formula	space group	case	theory	calculated band gap [eV]	experiment
Be2RbBO3F2	R32, no. 155	(0001) biaxial strain, ε = -1.2%	PW91	6.18	unstrained Be2RbBO3F2 (R32): optical gap 8.18 eV (UV absorption edge)